First-principles data

PET-OMAD-S (machine-learned potential) predicts that hexagonal Ag<sub>2</sub>PbSnO<sub>4</sub> [No. 187] has a volume of 16.5 Å³/atom.
r2SCAN+D4 predicts that tetragonal CsAgO [No. 139] (on the lattice of CsAuO) has a computed band gap of 1.87 eV.
In the lab, C2H14F4O5SZr (P-1) shows a volume of 9.93 Å³/atom (293 K, diffraction). SevenNet-0+D3(BJ) (machine-learned potential) predicts that triclinic C<sub>2</sub>H<sub>14</sub>F<sub>4</sub>O<sub>5</sub>SZr [No. 2] has a volume of 9.5 Å³/atom.
PBEsol0 predicts that MgCd5S4Te2 [P3m1] has a computed smallest direct gap of 1.360 eV.
DFT (r2SCAN) predicts that IrRhSi2 [P21/m] (+1% biaxial strain in the (010) plane, other dimensions held) (remark: doubtful: the average over energy may be far from the value at the Fermi level itself, and can even change the other way) has a density of states within about 0.2 eV of the Fermi level of 0.321 states/eV per atom.
SCAN+rVV10 predicts that monoclinic Cs<sub>2</sub>LaYO<sub>4</sub> [No. 10] has an energy of formation of -2.97 eV/atom.
hybrid DFT (HSE06) predicts that Fe2Mn [C2/m] (+1.5% uniaxial strain along [010]) has a net moment of 0.00 μB/atom.
rev-vdW-DF2 gives monoclinic YScNb<sub>3</sub>C<sub>4</sub> [No. 8] a density of states within about 0.2 eV of the Fermi level of 0.354 states/eV per atom.
MS0 predicts that PdNi2CoIn2 [Cmmm] (on the lattice of PdNi2AgIn2) has a density of states within about 0.2 eV of the Fermi level of 0.502 states/eV per atom, a spin polarisation near the Fermi level of -13.56 % and a largest spin moment on one atom of 2.491 μB.
rVV10 predicts that orthorhombic CBr<sub>4</sub>N<sub>2</sub>S<sub>3</sub> [No. 33] (at 3 GPa) (remark: without LO-TO splitting) has a top optical phonon of 1299 cm-1.
In the lab, unstrained C10H7N3 (P-1) shows a volume of 10.56 Å³/atom (293 K, diffraction). rVV10 predicts that triclinic C<sub>10</sub>H<sub>7</sub>N<sub>3</sub> [No. 2] (+1.2% biaxial strain in the (010) plane) has a volume of 10.1 Å³/atom.
r2SCAN50 predicts that SrPbLa2CoTe2O12 [R3] has a largest spin moment on one atom of 2.818 μB.
DFT (PBEsol) gives Zr5Al2B3 [R-3m] an energy of formation of -0.37 eV/atom.
PET-MAD-S 1.6 (machine-learned potential) predicts that orthorhombic SrCa<sub>2</sub>TeN<sub>4</sub> [No. 31] has a lowest optical phonon at the zone centre (negative if imaginary) of 79.30 cm⁻¹.
WC predicts that monoclinic Mg<sub>2</sub>HgO<sub>3</sub> [No. 10] has an energy of formation of -1.96 eV/atom.
DFT (r2SCAN) gives A15 Ti<sub>3</sub>Ir [No. 223] (-1% uniaxial strain along [001]) a density of states within about 0.2 eV of the Fermi level of 1.240 states/eV per atom, an energy relative to the unstrained cell of 0.015 meV/atom and a uniaxial stress, positive in tension of -0.168 GPa.
r2SCAN+rVV10 gives orthorhombic PbHgSe<sub>2</sub> [No. 38] a lattice constant a of 4.319 Å, a lattice constant b of 4.050 Å, a lattice constant c of 12.03 Å, a density of 8.929 g/cm³, a mean distance to the nearest neighbour of 2.845 Å and a shortest distance from Se to its first shell of neighbours of 2.726 Å.
SG4 predicts that monoclinic Ag<sub>2</sub>ZnSiS<sub>2</sub>Te<sub>2</sub> [No. 5] (remark: doubtful: it includes the strain energy of another functional's geometry) has an energy relative to the Fmm2 order of -5.199 meV/atom.
HSE12 gives NbPdSi [Pnma] a density of states within about 0.4 eV of the Fermi level of 0.379 states/eV per atom.
hybrid DFT (HSE06) predicts that orthorhombic CoZn [No. 59] (on the lattice of PdZn) has a computed band gap of 0.00 eV.
DFT (PBEsol) predicts that monoclinic HfZrB [No. 10] has a volume of 16.1 Å³/atom.
DFT-LDA gives orthorhombic TaRhCoPt [No. 47] a density of states within about 0.2 eV of the Fermi level of 0.735 states/eV per atom, a mean Fermi velocity of 2.907 10⁵ m/s, a spin polarisation near the Fermi level of -1.32 % and a largest spin moment on one atom of 0.224 μB.
DFT-LDA predicts that PdAg2Se [Cmcm] (-2.25% biaxial strain in the (001) plane, other dimensions held) has a density of states within about 0.2 eV of the Fermi level of 0.134 states/eV per atom.
DFT (r2SCAN) gives tetragonal Pt<sub>4</sub>Ag<sub>3</sub>Sn [No. 139] (+2.4% biaxial strain in the (110) plane, other dimensions held) a reflectance at 589 nm of 57.41 %, a refractive index at 589 nm of 2.510, an extinction coefficient at 589 nm of 3.354, a refractive index at 193 nm of 1.409 and an extinction coefficient at 193 nm of 1.668.